Simulation summary

| Crystal | Space group | System | measured | Theory | Remark | Result |
|---|---|---|---|---|---|---|
| rock-salt LaP | Fm-3m | at 4 GPa | - | r²SCAN | without LO-TO splitting | highest phonon wavenumber at q = 0 (without LO–TO splitting) 172 cm⁻¹ |
| bcc Nb | - | under 4 GPa pressure | Nb (Im-3m) at ambient pressure: volume 18.56 Å³/atom (diffraction) | r²SCAN | - | cell volume per atom 17.6 Å³/atom |
| BeZnSe2 | P-4m2 | - | - | PBEsol | - | D_calc 4.951 g cm⁻³; mean nearest-neighbour (NN) spacing 2.292 Å; average distance between Zn and its 4 nearest neighbours 2.415 Å; average distance between Be and its 4 nearest neighbours 2.251 Å |
| AgGaSn | R3m | - | - | r2SCAN+SOC | doubtful: it includes the strain energy of another functional's geometry | enthalpy of formation 0.19 eV per atom |
| sylvite (KCl) | - | - | a = 6.291 Å (rock salt), density 1.984 g/cm³ (cubic, specific gravity) | PBEsol | - | unit-cell edge length a 6.224 Å; D_calc 2.054 g cm⁻³; mean nearest-neighbour (NN) spacing 3.112 Å |
| CaGaSnH | P3m1 | - | - | PET-OMAD-S (machine-learned potential) | - | compression modulus 45 GPa |
| HfAlB4 | Pmmm | - | - | PET-OMAD-S (machine-learned potential) | - | isotropic aggregate V_S 4.361 km/s; elastic Debye temperature θ_D 687.0 K |
| Cu2ScGaO4 | R-3m | 1/1 superlattice | - | MACE-MPA-0 (machine-learned potential) | - | C44 25.73 GPa; Hill-averaged Poisson ratio 0.344; polycrystalline longitudinal elastic wave velocity v_l 6.123 km/s; isotropic aggregate V_S 2.984 km/s; elastic Debye temperature θ_D 431.0 K |
| PtS | P4_2/mmc | +0.5% axial strain in the [001] direction | unstrained PtS (P42/mmc): volume 18.36 Å³/atom (diffraction) | GFN1-xTB (tight binding) | doubtful: it relaxed to a cell whose proportions differ from the given one's by over 8% | cell volume per atom 18.6 Å³/atom |
| PbSb2O6 | P-31m | under 12 GPa pressure | - | PBEsol | - | calculated minimum vertical band gap 2.198 eV |
| spinel-type Li2MoO4 | - | - | Li2MoO4 (R-3): volume 13.49 Å³/atom (150 K, diffraction) | PBEsol | - | cell volume per atom 10.6 Å³/atom |
| cubic PbF2 | - | under 20 GPa pressure | PbF2 (fluorite, Fm-3m) at ambient pressure: bulk modulus 61 GPa | PBEsol | - | compression modulus 163 GPa |
| NbTa2 | P-3m1 | on the lattice of NbMo2 | - | r²SCAN | - | D(E) averaged from about 0.2 eV below to about 0.2 eV above E_F 1.109 states/eV per atom; Fermi velocity averaged over the Fermi surface 4.371 10⁵ m/s; ħω_p (directional average) 7.683 eV; in-plane Drude plasma frequency 7.705 eV; free-carrier plasma energy in the c direction 7.640 eV; orientation-averaged ρλ product 5.218 10⁻¹⁶ Ω m² |
| fluorite-type AuGa2 | - | - | volume 18.57 Å³/atom (diffraction) | r²SCAN | - | cell volume per atom 18.9 Å³/atom |
| zinc blende AlAs | F-43m | under biaxial strain of +1.6% in the (111) plane | unstrained AlAs (cubic, F-43m): band gap 2.16 eV (indirect) | PBE+D3 | - | calculated energy gap 1.37 eV |
| ReAl2 | P63/mmc | - | - | PET-OMat-S (machine-learned potential) | without LO-TO splitting | highest phonon wavenumber at q = 0 (without LO–TO splitting) 436 cm⁻¹ |
| D022 VAl3 | I4/mmm | -0.8% uniaxial strain along [110] | - | MACE-MPA-0 (machine-learned potential) | - | strain energy 0.809 meV/atom; uniaxial stress (tension positive) -2.304 GPa |
| alpha-quartz SiO2 | - | under biaxial strain of -0.5% in the (0001) plane | - | PBEsol | - | strain along the (0001) plane normal 0.109 % |
| BaMg4 | I4/mmm | - | - | r²SCAN | - | cell volume per atom 32.2 Å³/atom |
| ordered Mg0.5Zn0.5Te | P-4m2 | - | - | LAK | - | cell volume per atom 32.4 Å³/atom |
| ScRu | Pm-3m | keeping the TiRu lattice | - | AM05 | - | calculated energy gap 0.00 eV |
| InBPSb | R3m | - | - | optB88-vdW | - | cell volume per atom 22.9 Å³/atom |
| ordered Al0.25In0.75P | P-43m | - | - | PBEsol | - | compression modulus 72 GPa |
| Rb | I4/mmm | - | - | PW91 | - | D(E) averaged from about 0.2 eV below to about 0.2 eV above E_F 0.887 states/eV per atom; Fermi velocity averaged over the Fermi surface 7.325 10⁵ m/s |